DFT results

When TaMo5 in C2/m is calculated with r2SCAN, the total magnetic moment per atom is 0.00 Bohr magnetons per atom.
When Eu2PBr2 (0001) in P-3m1, trigonal is calculated with r2SCAN+rVV10, the work function is 5.50 eV.
We ran r2SCAN on CoTiO3 (10-14) in R-3, rhombohedral and found that its specific surface energy is 0.98 J/m2.
When Ca2Al3Si in R-3m, rhombohedral is calculated with r2SCAN, the shear modulus G is 50 GPa and the E-modulus is 120 GPa.
When TbSnGe in Cmcm is calculated with r2SCAN, the shear modulus G is 46 GPa and the E-modulus is 114 GPa.
We ran r2SCAN on NbPt2Zn in P4/mmm, tetragonal and found that its V/N is 15.2 A^3/atom.
When Nd5Ge3O in P63/mcm, hexagonal is calculated with r2SCAN, the E_form is -1.41 eV atom⁻¹.
We ran r2SCAN on Ti3Mn2Rh (10-11) in P-3m1, trigonal and found that its specific surface energy is 2.22 J/m2.
We ran r2SCAN on Ca3BN3 in P4/mmm, tetragonal and found that its electronic contribution to the dielectric constant from r2SCAN is 4.89.
When Li2BaSnS4 (001) in I-42m, tetragonal is calculated with r2SCAN, the specific surface energy is 0.51 J/m2.
We ran HSEsol on Cu2MgSiS4 in Pmn21 and found that its calculated min. direct gap is 3.08 eV, its density ρ is 3.47 g/cm³ and its E_hull (compound itself excluded from the hull) is -14 meV per atom. In the lab, it shows a band gap of 3.2 eV (powder, UV/Vis/NIR diffuse reflectance) and a density of 3.392 g/cm³ (orthorhombic, from X-ray cell).
We ran HSE06 on NaLiCdO2 in P3m1, trigonal and found that its calculated min. direct gap is 2.64 eV and its bandgap calculated with spin–orbit coupling (SOC) is 2.64 eV.